Cu3Mo2O9 (space group P-1) | HISS | calculated largest eigenvalue gap in the neighborhood of the Fermi level: 4.014 eV | calculated energy separation between the highest filled and lowest empty states: 4.014 eV | highest spin moment of any atom: 0.788 μ_B [expt.: Cu3Mo2O9 (monoclinic P2_1/m, P21/m): ordered moment 0.74 μB (for Cu, 1.6 K, neutron powder diffraction)]
LiZrCoGe (space group F-43m) | GW (G₀W₀@r2SCAN) | calculated largest eigenvalue gap in the neighborhood of the Fermi level: 1.449 eV | calculated energy separation between the highest filled and lowest empty states: 1.449 eV
BaMg2FeH8 (space group P-3m1), Cu-for-Mg substitution, 1 in 6 | LDA | calculated largest eigenvalue gap in the neighborhood of the Fermi level: 1.031 eV | calculated energy separation between the highest filled and lowest empty states: 0.038 eV
La2Zr2GeO9 (space group C2/m), neutral Zr-on-La antisite (14-fold site), 28-atom cell | r²SCAN | calculated largest eigenvalue gap in the neighborhood of the Fermi level: 3.780 eV | calculated energy separation between the highest filled and lowest empty states: 0.000 eV
CdZnTe2 (space group P1) | WC | calculated largest eigenvalue gap in the neighborhood of the Fermi level: 0.772 eV | calculated energy separation between the highest filled and lowest empty states: 0.772 eV
Cu4TiTe4 (space group I-42m), P-for-Te substitution, 1 in 16 | HSE06 (remark: doubtful: a missing or small moment may come from starting with too little spin, or none) | calculated largest eigenvalue gap in the neighborhood of the Fermi level: 1.357 eV | calculated energy separation between the highest filled and lowest empty states: 0.000 eV
Pb6SnTe7 (space group R-3) | SCAN | calculated largest eigenvalue gap in the neighborhood of the Fermi level: 0.772 eV | calculated energy separation between the highest filled and lowest empty states: 0.772 eV
silver(I) tricyanomethanide (space group Ima2) | HISS | calculated largest eigenvalue gap in the neighborhood of the Fermi level: 5.454 eV | calculated energy separation between the highest filled and lowest empty states: 5.454 eV
K2SiAs2 (space group Ibam), Se-for-As substitution, 1 in 12 | HSE06 (remark: doubtful) | calculated largest eigenvalue gap in the neighborhood of the Fermi level: 0.865 eV
Sr3SSe2 (space group P-3m1), neutral Se-on-S antisite, 24-atom cell | GGA-PBEsol | calculated largest eigenvalue gap in the neighborhood of the Fermi level: 2.034 eV | calculated energy separation between the highest filled and lowest empty states: 2.034 eV
BaZnCr2O8 (space group R-3), neutral Ba-site vacancy, 48-atom cell | HSE06 | calculated largest eigenvalue gap in the neighborhood of the Fermi level: 3.267 eV | calculated energy separation between the highest filled and lowest empty states: 0.017 eV | total spin moment per cell: 2 μ_B | highest spin moment of any atom: 0.173 μ_B
Hf4ZrS10 (space group P-3m1), Sn substituting for Hf (site 2 of 2), 1 in 12 | HSE06+D3(BJ) | calculated largest eigenvalue gap in the neighborhood of the Fermi level: 1.241 eV | calculated energy separation between the highest filled and lowest empty states: 1.241 eV
chalcopyrite cadmium germanium diphosphide, Ni-for-Ge substitution, 1 in 8 | LDA | calculated largest eigenvalue gap in the neighborhood of the Fermi level: 0.279 eV | calculated energy separation between the highest filled and lowest empty states: 0.000 eV [expt.: CdGeP2 (chalcopyrite, I-42d): band gap 1.72 eV (300 K, direct, undoped)]
CuAlSSe (space group I212121) | HISS | calculated largest eigenvalue gap in the neighborhood of the Fermi level: 3.263 eV | calculated energy separation between the highest filled and lowest empty states: 3.263 eV
Pb5SnSSe5 (space group P1), Bi-for-Pb substitution (site 4 of 5), 1 in 15 | TASK | calculated largest eigenvalue gap in the neighborhood of the Fermi level: 0.995 eV | calculated energy separation between the highest filled and lowest empty states: 0.000 eV
K2H2VOF5 (space group C2/c) | GGA-PBEsol (remark: doubtful) | calculated largest eigenvalue gap in the neighborhood of the Fermi level: 3.961 eV
HfZrS2Te2, neutral Hf-on-Te antisite (next to 1 Hf and 2 Zr) in a sheet, 36-atom cell | HISS (remark: doubtful) | calculated largest eigenvalue gap in the neighborhood of the Fermi level: 0.461 eV
SrGeN2 (space group I-42d), neutral Ge vacancy, 32-atom cell | HSE06 (remark: doubtful) | calculated largest eigenvalue gap in the neighborhood of the Fermi level: 1.459 eV
Al7P3As4 (space group P1), Sb substituting for As (site 4 of 4), 1 in 8 | DD-r2SCANH | calculated largest eigenvalue gap in the neighborhood of the Fermi level: 2.061 eV | calculated energy separation between the highest filled and lowest empty states: 2.061 eV
Mg3Zn4Se7 (space group R3m), neutral Zn-site vacancy (site 3 of 4), 42-atom cell | r2SCAN+rVV10 | calculated largest eigenvalue gap in the neighborhood of the Fermi level: 1.875 eV | calculated energy separation between the highest filled and lowest empty states: 0.000 eV
Ge9Si7 (space group Cm), In-for-Ge substitution (site 8 of 9), 1 in 18 | HSE06 | calculated largest eigenvalue gap in the neighborhood of the Fermi level: 0.729 eV | calculated energy separation between the highest filled and lowest empty states: 0.000 eV
Cu2ZnGeTe4 (space group I-42m), Be substituting for Cu, 1 in 8 | HSE06 | calculated largest eigenvalue gap in the neighborhood of the Fermi level: 0.281 eV | calculated energy separation between the highest filled and lowest empty states: 0.000 eV
Sr2OI2 (space group Ibam) | HSE06 | calculated largest eigenvalue gap in the neighborhood of the Fermi level: 4.431 eV | calculated energy separation between the highest filled and lowest empty states: 4.431 eV
WMoSTe3 (space group Cm), Sb substituting for Te (site 1 of 3), 1 in 12 | r²SCAN (remark: doubtful: the moment doesn't fit the electron count, so bands are partly filled on this k-mesh) | calculated largest eigenvalue gap in the neighborhood of the Fermi level: 0.338 eV | calculated energy separation between the highest filled and lowest empty states: 0.000 eV
Ba3NiN2O (space group P4/mmm), neutral O vacancy, 28-atom cell | r²SCAN (remark: doubtful: the moment doesn't fit the electron count, so bands are partly filled on this k-mesh) | calculated largest eigenvalue gap in the neighborhood of the Fermi level: 0.348 eV | calculated energy separation between the highest filled and lowest empty states: 0.000 eV
ZnInAsSe (space group R3m), Ga substituting for Zn, 1 in 7 | HSE06 | calculated largest eigenvalue gap in the neighborhood of the Fermi level: 0.587 eV | calculated energy separation between the highest filled and lowest empty states: 0.000 eV
Mg2Pb3S4Se (space group C2/m) | HSE06 | calculated largest eigenvalue gap in the neighborhood of the Fermi level: 0.870 eV | calculated energy separation between the highest filled and lowest empty states: 0.870 eV
KAgCl3 (space group C2/c) | HISS | calculated largest eigenvalue gap in the neighborhood of the Fermi level: 3.659 eV | calculated energy separation between the highest filled and lowest empty states: 0.000 eV
MgZn6O7 (space group R3) | DSH | calculated largest eigenvalue gap in the neighborhood of the Fermi level: 4.056 eV | calculated energy separation between the highest filled and lowest empty states: 4.056 eV
AgCNS (space group Pnnm), Se substituting for N, 1 in 8 | GGA-PBEsol (remark: doubtful) | calculated largest eigenvalue gap in the neighborhood of the Fermi level: 0.674 eV [expt.: AgCNS (C2/c): band gap 3.4 eV (powder, nanostructure, diffuse reflectance)]
MgCd6HgTe8 (space group P1), neutral Te-site vacancy (site 1 of 8), 32-atom cell | HSE06 | calculated largest eigenvalue gap in the neighborhood of the Fermi level: 1.478 eV | calculated energy separation between the highest filled and lowest empty states: 1.478 eV
kawazulite (Bi2Te2Se), Si-for-Se substitution, 1 in 7 | HSE06+D3(BJ) | calculated largest eigenvalue gap in the neighborhood of the Fermi level: 0.612 eV [expt.: undoped Bi2Te2Se (kawazulite, rhombohedral tetradymite-type, R-3m): band gap 0.3 eV (single crystal, 295 K, infrared reflectance with Kramers-Kronig analysis)]